| crystal | symmetry | case | method | remark | result | measured |
|---|---|---|---|---|---|---|
| Fe2RuPd2Ni3 | Pmm2 | -1.5% biaxial strain in the (010) plane | DFT-PBE | - | longest Ni–neighbour distance in the first coordination sphere 2.666 Å; lattice strain perpendicular to the (010) planes 1.597 % | - |
| ordered MgS0.5Se0.5 | P-4m2 | - | PW91 | - | mean atomic volume 24.9 Å^3/atom | - |
| Si2CO6 | C222 | at 5 GPa | MACE-MPA-0+D3(BJ) (machine-learned potential) | - | mean atomic volume 11.4 Å^3/atom | - |
| AlBN2 | Cm | -1.6% biaxial strain in the (100) plane | DFT-PBEsol | - | wavenumber of the lowest-lying optical phonon at the Brillouin zone centre (negative if imaginary) 235.2 1/cm; average high-frequency dielectric constant 4.938 | - |
| Na2Sr2CS | P-6 | - | SevenNet-l3i5+D3(BJ) (machine-learned potential) | - | modulus of rigidity (Hill average) 25.97 GPa; Young's modulus (Voigt–Reuss–Hill average) 65.57 GPa; elastic tensor component C11 82.29 GPa; elastic tensor component C12 31.07 GPa; elastic tensor component C13 30.04 GPa; elastic tensor component C33 68.74 GPa | - |
| ordered CsCl0.2Br0.8 | I4/m | +1.5% shear strain between [100] and [001] | DFT-PBEsol | - | strain energy 0.101 meV per atom; stress in shear 0.047 GPa | - |
| B2 ruthenium monosilicide | - | at 12 GPa | DFT-PBEsol | - | DOS within ~0.2 eV of EF 0.106 states/eV per atom | - |
| orthorhombic magnesium silicon nitride | - | +2% biaxial strain in the (010) plane | DFT-PBEsol | - | static relative permittivity 9.0 | unstrained MgSiN2 (Pna21): static permittivity 10 (powder) |
| SrTi2SnO6 | P4/mmm | - | revPBE | - | calculated direct gap Eg,dir 1.639 eV | - |
| ordered PbS0.5Se0.5 | C2/m | - | DFT-PBE | doubtful: the gap is so narrow that the bands may be inverted | directional harmonic mean hole mass ⟨1/mh*⟩⁻¹ 0.103 mₑ | - |
| scandium oxychloride (ScOCl) | P4/nmm | - | hybrid DFT (HSE06) | - | calculated bandgap 5.79 eV | - |
| germanium (Ge) | - | - | DFT (r2SCAN) | - | mean atomic volume 22.9 Å^3/atom | volume 22.63 Å³/atom (diffraction) |
| CdZnS2 | R3m | - | PBEsol+D3 | - | bulk modulus K 77 GPa | - |
| Ca2PI | R-3m | - | DFT-PBE | without LO-TO splitting | highest optical phonon frequency at Γ 244 1/cm | - |
| CdCrSe2 | R3m | - | DFT (LDA) | - | total magnetic moment per atom 1.00 μB/atom | - |
| KCuVN2 | P-4m2 | - | LAK | - | mean atomic volume 15.9 Å^3/atom | - |
| Ni3Si | Pm-3m | - | DFT-PBE | - | mean atomic volume 10.8 Å^3/atom | - |
| Ge2SbGaTe5 | P3m1 | - | MS2 | - | DOS within ~0.2 eV of EF 0.280 states/eV per atom | - |
| HfZrSe2Te2 | P-3m1 | - | r2SCAN+D3(BJ) | - | formation energy per atom -1.27 eV/atom | - |
| RuCo2NiSi8 | Cm | - | DFT-PBEsol | - | mean atomic volume 13.2 Å^3/atom | - |
| ordered Ge0.5Si2.5N4 | Pm | +2% uniaxial strain along [100] | PBE+D3(BJ) | - | calculated bandgap 3.86 eV | - |
| L10 NiFe | P4/mmm | +1.2% biaxial strain in the (001) plane | DFT-PBEsol | - | DOS within ~0.2 eV of EF 0.641 states/eV per atom; Fermi-surface average of vF 4.576 10⁵ m/s; spin polarisation of the electronic states near the Fermi level -39.31 %; largest on-site spin moment 2.569 Bohr magnetons; strain energy 2.590 meV per atom; mean in-plane stress σ∥ (positive = tensile) 3.309 GPa | unstrained Fe0.5Ni0.5 (alloy, Fm-3m): ordered moment 2.54 μB (single crystal, for Fe, 300 K, disordered, neutron scattering) |
| VWO5 | Pmn21 | - | DFT (r2SCAN) | - | DOS within ~0.4 eV of EF 0.094 states/eV per atom; spin polarisation of the electronic states near the Fermi level 60.26 %; largest on-site spin moment 0.908 Bohr magnetons | - |
| Zn2SnGeN4 | Pc | - | PET-OMat-S+D3(BJ) (machine-learned potential) | - | formation energy per atom -0.22 eV/atom | - |